When Ba4BiInO8 (Cmmm) is calculated with hybrid DFT (HSE06), the calculated bandgap energy is 2.83 eV.
When DyCo2Ge2 (I4/mmm) is calculated with DFT (PBEsol) (remark: 4f levels left out), the calculated bandgap energy is 0.00 eV.
We ran hybrid DFT (HSE06) on ThCuTlSe₃ (Cmcm, no. 63) and found that its calculated bandgap energy is 2.53 eV.
We ran hybrid DFT (HSE06) on ordered ZnTe₀.₅S₀.₅ (P4̄m2, no. 115) and found that its calculated bandgap energy is 1.93 eV. In experiments on ZnTe0.5S0.5 (alloy), the band gap is 2.36 eV.
We ran an optimally tuned hybrid on InNdSrO₄ (I4mm, no. 107) (remark: 4f levels left out) and found that its calculated bandgap energy is 4.84 eV.
We ran hybrid DFT (HSE06) on chalcopyrite-type LiPN₂ and found that its calculated bandgap energy is 5.14 eV.
We ran rev-vdW-DF2 on CuKSe₂ (Pnma, no. 62) and found that its calculated bandgap energy is 0.00 eV.
When SnIn₂Se (I4̄2d, no. 122) (start: HSE06) is calculated with GW (G0W0 from HSE06), the calculated bandgap energy is 0.12 eV.
We ran r2SCAN+rVV10 on CuZn2GaTe4 (I-42m) and found that its calculated bandgap energy is 1.18 eV.
We ran GW (G0W0 from r2SCAN) on Li2TiTeO6 (Pnn2) (start: r²SCAN) and found that its calculated bandgap energy is 4.99 eV. Experimentally, it has a band gap of 3.67 eV.
We ran hybrid DFT (HSE06) on CaTi4N6 (Cmcm) and found that its calculated bandgap energy is 1.14 eV.
When GaLi₂BS₄ (I4̄, no. 82) is calculated with r2SCAN+rVV10, the calculated bandgap energy is 3.34 eV.
When In₂SrP₂ (P6₃/mmc, no. 194) is calculated with hybrid DFT (HSE06), the calculated bandgap energy is 0.94 eV.
We ran HSEsol on BaSrO2 (R-3m) and found that its calculated bandgap energy is 3.85 eV.
We ran r2SCANh on Cr₂BaO₆ (Cmcm, no. 63) and found that its calculated bandgap energy is 2.98 eV.
We ran r2SCAN+rVV10 on La₅C₂I₉ (P1̄, no. 2) and found that its calculated bandgap energy is 1.55 eV.
We ran HSEsol on Ga₄CaBaO₈ (Imm2, no. 44) and found that its calculated bandgap energy is 4.94 eV.
When MgGeP₂O₈ (C2/m, no. 12) is calculated with hybrid DFT (HSE06), the calculated bandgap energy is 5.52 eV.
We ran hybrid DFT (HSE06) on metaarsenic acid (P2₁/c, no. 14) and found that its calculated bandgap energy is 5.52 eV.
When Ga₄CdAs₄S (R3m, no. 160) is calculated with DD-RSH-CAM with spin-orbit coupling, the calculated bandgap energy is 1.39 eV.
When InMg₂AgSe₄ (Cm, no. 8) is calculated with hybrid DFT (HSE06), the calculated bandgap energy is 1.16 eV.
We ran hybrid DFT (HSE06) on MgLa₄Si₃O₁₃ (P6₃, no. 173) and found that its calculated bandgap energy is 6.35 eV.
We ran r2SCAN+D4 on CdI2-type titanium ditelluride and found that its calculated bandgap energy is 0.00 eV. In experiments on TiTe2 (P-3m1), the band gap is 0 eV (metallic, no gap).
We ran hybrid DFT (HSE06) on AgLaO₂ (R3̄m, no. 166) and found that its calculated bandgap energy is 4.23 eV.
We ran hybrid DFT (HSE06) on columbite-type magnesium metavanadate and found that its calculated bandgap energy is 3.56 eV.
We ran DD-RSH-CAM with spin-orbit coupling on GaSc₃O₆ (R3̄, no. 148) and found that its calculated bandgap energy is 7.82 eV.
When ordered BeTe₀.₆Se₀.₄ (I4̄m2, no. 119) is calculated with r2SCAN+rVV10, the calculated bandgap energy is 2.25 eV.
When Zn3TeS2 (Fdd2) is calculated with hybrid DFT (HSE06), the calculated bandgap energy is 2.59 eV.
When Ti₃PdSe₆ (R3̄, no. 148) is calculated with r2SCAN+rVV10, the calculated bandgap energy is 0.00 eV.
When Ce(AsO4)F (Pnma) is calculated with hybrid DFT (HSE06), the calculated bandgap energy is 3.29 eV.
We ran r2SCANh on La2ZnO4 (Cmce) and found that its calculated bandgap energy is 2.91 eV.
We ran DD-r2SCANH with spin-orbit coupling on V₄Nb₃TaO₂₀ (Pm, no. 6) and found that its calculated bandgap energy is 4.04 eV.